DFT results

r2SCAN run on AlGe4 [Pmma] finished: formation energy = 0.02 eV/atom
r²SCAN+D4 run on arsenic telluride [Cmc21] finished: density = 4.98 g/cm³, energy above competing phases = 74 meV/atom; vs measured: As2Te3 (monoclinic, C2/m): density 6 g/cm³ (single crystal, 293 K)
HSE06 run on VThB4 [Cmmm] finished: calculated band gap = 0.00 eV
r2SCAN run on Sr3V2O8 [R-3m] finished: shear modulus = 39 GPa, Young's modulus = 102 GPa
r2SCAN run on BeFe5Mo6B6 [P21/m] finished: formation energy = -0.34 eV/atom
r2SCAN run on Ti4SiN2 [Cmcm] finished: volume = 12.1 Å³/atom
r2SCAN run on Be3Ru9O4 [P3m1] finished: net magnetic moment = 0.00 μB/atom
r²SCAN+rVV10 run on CoCu2Se3 [P321] finished: net magnetic moment = 0.00 μB/atom
r2SCAN run on Mg2MnRuN4 [P21/m] finished: calculated least direct gap = 0.84 eV
r2SCAN run on Ti3MnN3 [P4/nmm] finished: density = 5.68 g/cm³, energy above competing phases = 34 meV/atom, cohesive energy = 6.15 eV/atom, states at Fermi level = 0.44 per eV per atom
DD-RSH-CAM with spin-orbit coupling run on ScInB2O6 [R-3] finished: calculated excess of the least direct gap over the band gap by DD-RSH-CAM = 0.30 eV
r²SCAN+U run on Cu2Th2O7 [Fd-3m] finished: shear modulus = 70 GPa, Young's modulus = 185 GPa
the learned potential PET-MAD, at its own relaxed structure and not DFT's run on CuS [R-3m] finished: volume in a learned potential, at its own relaxed structure = 17.32 Å³ per atom, formation energy in a learned potential, at its own relaxed structures = -0.180 eV per atom, energy above rivals in a learned potential, at its own relaxed structures = 102 meV per atom; vs measured: CuS (P63/mmc): volume 16.82 Å³/atom (55 K, diffraction); CuS (covellite, P63/mmc): formation enthalpy -53.1 kJ/mol (298.15 K)
G0W0 from r²SCAN (with r²SCAN's spin-orbit coupling added) run on OsSbSe [P21] finished: calculated least direct gap by G0W0 with spin-orbit coupling = 1.43 eV, calculated excess of the least direct gap over the band gap by G0W0 with spin-orbit coupling = 0.19 eV
r2SCAN run on NaMgSb [F-43m] finished: net magnetic moment = 0.00 μB/atom
r²SCAN+U+rVV10 run on SnNi3O5 [P21/c] finished: calculated band gap = 1.38 eV
PBEsol+DMFT at 600 K with a fixed double counting, paramagnetic run on Mn3B [P42/n], double counting: fixed, bands: pbesol, kelvin: 600 finished: paramagnet's gap by DMFT = 0.0 eV, mass enhancement by DMFT = 2.53, electronic heat capacity coefficient γ by DMFT, per formula unit = 36.9 mJ/(mol K²), lasting local moment by DMFT = 1.28 μB, largest instantaneous local moment along one axis by DMFT = 2.40 μB
r2SCAN run on GaIr2RuMn4 [I-4m2] finished: shear modulus = 66 GPa, Young's modulus = 175 GPa
r2SCAN run on Ga2Co3Zr [P-3m1] finished: formation energy = -0.32 eV/atom
r2SCAN run on Ni4MoP [Pmma] finished: volume = 11.3 Å³/atom
r2SCAN run on TiCa2Se4 [Pnma] finished: calculated least direct gap = 2.25 eV
r2SCAN run on Al5Rh3Fe2 [P4/mmm] finished: bulk modulus = 166 GPa
HSE06 run on IrNa2O4 [Pbca] finished: density = 5.94 g/cm³, energy above competing phases = 86 meV/atom
r2SCAN run on zirconium nitride [P63/mmc] finished: net magnetic moment = 0.00 μB/atom